compound; space group; case; method; remark; highest phonon wavenumber at q = 0 (without LO–TO splitting) [cm^-1]; experiment
orthorhombic V-Cr-W compound V3Cr2W7; Immm, No. 71; +1.2% biaxial strain in the (100) plane; DFT (r2SCAN); without LO-TO splitting; 316; -
trigonal hafnium titanium tin carbide (HfTiSn2C4); P3m1, No. 156; -; PET-MAD-S 1.6+D3(BJ) (machine-learned potential); without LO-TO splitting; 712; -
rhombohedral sodium hafnium tungsten oxide (Na2HfWO6); R-3, No. 148; -; HISS+SOC; without LO-TO splitting; 988; -
tetragonal BiSeO; I4/mmm, No. 139; at 6 GPa; DFT (r2SCAN); without LO-TO splitting; 424; -
rhombohedral scandium gallium aluminum nitride (ScGa2Al2N5); R3m, No. 160; -1% biaxial strain in the (0001) plane; DFT-PBEsol; without LO-TO splitting; 791; -
tetragonal CuIn3As2Se2; P-4m2, No. 115; -; DFT-PBEsol; without LO-TO splitting; 223; -
LaRu2SiAs; I4mm; +0.5% biaxial strain in the (001) plane; PET-MAD-S 1.6 (machine-learned potential); without LO-TO splitting; 322; -
cubic V-Mo compound VMo; Fd-3m, No. 227; -; HSE03; without LO-TO splitting; 312; -
Ge3Si3C2; R3m; -; DFT (r2SCAN); without LO-TO splitting; 679; -
monoclinic CsRbH2S2; Pm, No. 6; -0.75% biaxial strain in the (100) plane; PET-OMat-S (machine-learned potential); without LO-TO splitting; 2598; -
PbSe2; I4/mcm; -; DFT (LDA); without LO-TO splitting; 259; -
InGa4Sb5; I-4m2; -; DFT-PBEsol; without LO-TO splitting; 219; -
monoclinic Rb2H2Te; C2/c, No. 15; +0.8% biaxial strain in the (100) plane; DFT (r2SCAN); without LO-TO splitting; 4295; -
NaHS; P21/m; -; AM05; without LO-TO splitting; 2481; -
stannite Cu2CdSiTe4; I-42m, No. 121; -; DFT-PBEsol; without LO-TO splitting; 349; -
cubic strontium calcium aluminum oxide (SrCaAl4O8); F-43m, No. 216; -; MACE-MPA-0 (machine-learned potential); without LO-TO splitting; 778; -
Ag2RaSiS4; I-42m; -; PET-MAD-S 1.6 (machine-learned potential); without LO-TO splitting; 485; -
cubic tantalum niobium cobalt germanide (Ta3NbCo4Ge4); P-43m, No. 215; -0.5% uniaxial strain along [110]; HSE12; without LO-TO splitting; 330; -
trigonal InSiS3; P-31m, No. 162; -1% biaxial strain in the (0001) plane; r2SCAN+D3(BJ); without LO-TO splitting; 593; -
cubic Mg-Ti-Pt-Pd compound MgTiPtPd; F-43m, No. 216; -; EAM (force field); without LO-TO splitting; 327; -
orthorhombic gallium chloride (GaCl); Cmcm, No. 63; +0.8% uniaxial strain along [001]; r2SCAN+D3(BJ); "doubtful: it relaxed to a cell whose proportions differ from the given one's by over 8%; without LO-TO splitting"; 328; -
AgYSSe; R3m; -; DFT (LDA); without LO-TO splitting; 248; -
hexagonal CsPbCO3F; P-6m2, No. 187; -; PBEsol+SOC; without LO-TO splitting; 1407; highest zone-centre phonon 1407 cm⁻¹ (vibrational spectroscopy)
tetragonal Ag-Ni-Al compound Ag2NiAl3; P4/mmm, No. 123; -; SevenNet-0 (machine-learned potential); "doubtful: it relaxed to a cell whose proportions differ from the given one's by over 8%; without LO-TO splitting"; 318; -
orthorhombic strontium calcium magnesium phosphide (SrCaMgP2); Cmc2_1, No. 36; -; DFT (r2SCAN); without LO-TO splitting; 348; -
trigonal MgZn7S7Se; P3m1, No. 156; -; DFT-PBEsol; without LO-TO splitting; 396; -
MgPbSnS3; P3m1; -; DFT-PBEsol; without LO-TO splitting; 275; -
tetragonal Pt-Au-Al compound Pt2AuAl; P4/mmm, No. 123; -; hybrid DFT (HSE06); without LO-TO splitting; 198; -
Li2LaGaO4; I-42m; on the lattice of Li2LaAlO4; DFT (r2SCAN); "doubtful: two programs disagree under PBEsol; without LO-TO splitting"; 644; -
hexagonal Ba-Sr-Cu compound BaSrCu4; P6/mmm, No. 191; -; PET-OMat-S (machine-learned potential); without LO-TO splitting; 166; -
LiTaF6; Fm-3m; -; DFT-PBEsol; without LO-TO splitting; 704; -
cubic Ir-Pd-Cu-Ga compound IrPdCuGa; F-43m, No. 216; -; optB88-vdW; without LO-TO splitting; 209; -